Calculated properties

Within r²SCAN+rVV10, hexagonal dicobalt germanide is found to have a heat of formation of 0.04 eV/atom.
Na₂AlSn(PO₄)₃ [Cc] was studied in PBE0, where its heat of formation equals -2.39 eV/atom.
Hf2ZrSb [P42/mmc] was studied in r2SCAN, where its heat of formation equals -0.35 eV/atom.
Within r2SCAN, La₃InC [Pm-3m] is found to have a heat of formation of -0.46 eV/atom.
AcMg [Pm-3m] was studied in r2SCAN, where its heat of formation equals -0.10 eV/atom.
Within r²SCAN+rVV10, ordered In₀.₇₅Ga₀.₂₅P [I-42m] is found to have a heat of formation of -0.38 eV/atom.
GdTaB₄ [Pbam] was studied in r2SCAN, where its heat of formation equals -0.66 eV/atom.
Within r²SCAN+U+rVV10, CaCoF6 [R-3] is found to have a heat of formation of -2.70 eV/atom.
Within r²SCAN+rVV10, lanthanum oxytelluride [I4/mmm] is found to have a heat of formation of -3.34 eV/atom.
Ag2MgSiSe4 [I-42m] was studied in r2SCAN, where its heat of formation equals -0.60 eV/atom.
Within r2SCAN, Zn₄BeS₅ [I-4] is found to have a heat of formation of -1.02 eV/atom.
NiPdF₆ [R-3] was studied in r²SCAN+U, where its heat of formation equals -1.80 eV/atom.
Within r2SCAN, calcium metagermanate [I4₁/a] is found to have a heat of formation of -2.54 eV/atom. Experimentally, CaGeO3 (P-1) has a formation enthalpy of -1280 kJ/mol (298 K, thermochemical tables).
Within r²SCAN+rVV10, In₄SnSe₈ [R3m] is found to have a heat of formation of -0.61 eV/atom.
Within r2SCAN, Rb3MnH5 [I4/mcm] is found to have a heat of formation of -0.24 eV/atom.
magnesium hydroxide fluoride [Pnma] was studied in r2SCAN, where its heat of formation equals -2.62 eV/atom.
Within r2SCAN, matsubaraite (Sr₄Ti₅Si₄O₂₂) [C2/m] is found to have a heat of formation of -3.31 eV/atom.
Ca₆Pd₂Ag [P-31m] was studied in r2SCAN, where its heat of formation equals -0.35 eV/atom.
strontium boroarsenate [P3₁] was studied in HSE06, where its heat of formation equals -2.29 eV/atom.
ReAlGe [P4/nmm] was studied in r2SCAN, where its heat of formation equals -0.23 eV/atom.
silicon(II) sulfide [Pnma] was studied in r2SCAN, where its heat of formation equals -0.09 eV/atom.
aragonite-type strontium carbonate was studied in HSE06, where its heat of formation equals -2.37 eV/atom. When SrCO3 (Pnma) is measured, the formation enthalpy is -1218 kJ/mol (strontianite, 298 K).
Bi₂₄B₂O₃₉ [P1] was studied in r²SCANh, where its heat of formation equals -1.32 eV/atom.
Sr₂ZnS₃ [Pnma] was studied in r2SCAN, where its heat of formation equals -1.93 eV/atom.